DFT results

compound & space group & functional & calculated energy gap [eV] & experiment \\
\hline
Ca$_3$La$_2$Ag$_3$VF$_{18}$ & Pm, #6 & r²SCAN & 1.52 & - \\
wurtzite aluminum nitride & P6$_3$mc, #186 & HSE06 & 5.62 & band gap = 6.1 eV (direct) \\
Cu$_2$ZnGeTeS$_3$ & P1, #1 & HSE06 & 1.52 & - \\
lithium metathioborate & I$\bar{4}$2d, #122 & HSE06 & 3.33 & - \\
MoTeSe & P$\bar{3}$m1, #164 & HSE06 & 0.96 & - \\
FeNi$_5$Al$_2$ & Cmmm, #65 & r²SCAN & 0.00 & - \\
ZnGa$_2$GeN$_4$ & Pmn2$_1$, #31 & evGW0 & 3.67 & ZnGa2GeN4 (alloy, P63mc): band gap = 3.02 eV \\
aluminum arsenite & R$\bar{3}$, #148 & HSE06 & 5.54 & - \\